DFT results

## Zr3S5Te (P3m1), at 1.5 GPa
rVV10 results
volume: 23.4 Å³ per atom

## Ga2PN (P4/mmm, tetragonal)
PET-OMAD-S (machine-learned potential) results
volume: 13.2 Å³ per atom

## MgAg2SnSe4 (P-42m, tetragonal), -3% axial strain in the [001] direction
HSE06 results
calculated band gap: 0.97 eV

## HfNb2Mo (Immm)
r2SCAN+SOC results
calculated band gap: 0.00 eV

## Th4N4I3Br (I4mm, tetragonal)
r2SCAN+SOC results
electron effective mass: 0.83 electron masses

## copper monosulfide (CuS) (P63mc, hexagonal), (0001)-plane biaxial strain: +2.4%, cell clamped out of plane
r2SCAN results
density of states within about 0.4 eV of the Fermi level: 0.828 states/eV per atom
energy relative to the unstrained cell: 11.91 meV/atom
mean in-plane stress, positive in tension: 4.324 GPa

## CaAlGa3O7 (P1, triclinic), +1% axial strain in the [010] direction
HSE06 results
calculated smallest direct gap: 4.764 eV
energy relative to the unstrained cell: 0.354 meV/atom
uniaxial stress, positive in tension: 0.739 GPa

## Mg2Zn3O5 (R3m, rhombohedral)
rigid-ion Morse (force field) results
bulk modulus: 138 GPa

## SrMgAu2Sn2 (P-3m1, trigonal)
PBEsol results
volume: 23.4 Å³ per atom

## Pb4SSe2Te (P4/mmm, tetragonal), -1% biaxial strain parallel to (001)
r2SCAN results
lowest optical phonon at the zone centre (negative if imaginary): -57.40 cm⁻¹

## Sc7InO12 (Pm, monoclinic)
vdW-DF2 results
remark: doubtful
hole mass (harmonic mean over directions): 1.194 m_e

## tantalum diselenide (TaSe2) (P63/mmc, hexagonal)
rev-vdW-DF2 results
density of states within about 0.2 eV of the Fermi level: 0.528 states/eV per atom

## GeSi5 (P3m1, trigonal), -1.5% biaxial strain parallel to (0001)
r2SCAN results
strain normal to the (0001) plane: 0.601 %

## MgPt4AgSb (P4/mmm, tetragonal)
HSE12+SOC results
calculated band gap: 0.00 eV

## α-boron (R-3m, rhombohedral), -0.75% axial strain in the [11-20] direction
PBEsol results
energy relative to the unstrained cell: 0.596 meV/atom
uniaxial stress, positive in tension: -3.432 GPa

## Sc2RuZn2 (I4/mmm, tetragonal)
r2SCAN results
volume: 16.9 Å³ per atom

## TiIn (Pmma, orthorhombic)
LDA (VWN) results
remark: doubtful: the average over energy may be far from the value at the Fermi level itself, and can even change the other way
density of states within about 0.2 eV of the Fermi level: 1.147 states/eV per atom

## CaLa2Ga3 (P4/mmm, tetragonal)
HSE06 results
density of states within about 0.2 eV of the Fermi level: 0.575 states/eV per atom

## CaCd2Ga2N4 (Cm, monoclinic), same cell size and shape as CaMg2Ga2N4
DD-PBE0+SOC results
calculated smallest direct gap: 1.625 eV

## NbAu2 (I4/mmm, tetragonal)
r2SCAN results
formation energy: -0.16 eV per atom

## molybdenum dinitride (MoN2) (P63/mmc, hexagonal)
PET-OMat-S (machine-learned potential) results
volume: 9.6 Å³ per atom

## CsO4I (F-43m, cubic)
SevenNet-l3i5 (machine-learned potential) results
remark: without LO-TO splitting
highest zone-center phonon: 813 cm⁻¹

## CoAuIn3 (P3m1, trigonal), under an applied pressure of 9 GPa
PBEsol+DMFT results
largest lasting moment of a d shell in the paramagnet: 0.135 μB
largest instantaneous moment of a d shell: 1.359 μB
mass enhancement of the quasiparticles: 1.285

## silicon carbide (SiC) (P42/mnm, tetragonal), +1.6% biaxial strain parallel to (001)
r2SCAN results
volume: 11.0 Å³ per atom
expt.: unstrained SiC (24-layer polytype, R3m): volume = 10.37 Å³/atom (diffraction)